Computed values

3R-CuInO2 / LDA / volume: 13.3 Å³/atom [measured: volume = 13.60 Å³/atom (diffraction)]
9R Li (space group R-3m, rhombohedral) / MEAM (force field) / energy relative to the bcc structure: 0.00 meV/atom
wurtzite BN, -1.2% (10-10) biaxial strain / PBE / calculated smallest direct gap: 8.155 eV [measured: BN (hexagonal (layered), P63/mmc): smallest direct gap = 6.42 eV (film, 300 K, photocurrent excitation spectroscopy)]
CsYTe2 (space group R-3m) / r2SCAN / hole mass (harmonic mean over directions): 0.361 m_e
matlockite-type BaFBr (space group P4/nmm) / PBEsol (remark: without LO-TO splitting) / highest zone-center phonon: 264 cm-1
Ag, -1% (001) biaxial strain / PBE+D3(BJ) / resistivity times mean free path, ρλ (in the basal plane): 8.420 10⁻¹⁶ Ω m² / resistivity times mean free path, ρλ (along c): 8.366 10⁻¹⁶ Ω m² / energy relative to the unstrained cell: 0.852 meV/atom / mean in-plane stress, positive in tension: -0.730 GPa
otavite (CdCO3) (space group R-3c), -0.75% uniaxial strain along [0001] / PET-OMAD-S (machine-learned potential) / mean lattice thermal conductivity at 300 K: 3.904 W/(m K) / lattice thermal conductivity across the c axis at 300 K: 3.964 W/(m K) / lattice thermal conductivity along the c axis at 300 K: 3.784 W/(m K) / mean lattice thermal conductivity at 300 K with a single isotope of each element: 3.943 W/(m K)
LiBeSb (lithium beryllium antimonide) (space group P4/nmm, tetragonal) / HSE06@PBE / calculated band gap: 1.09 eV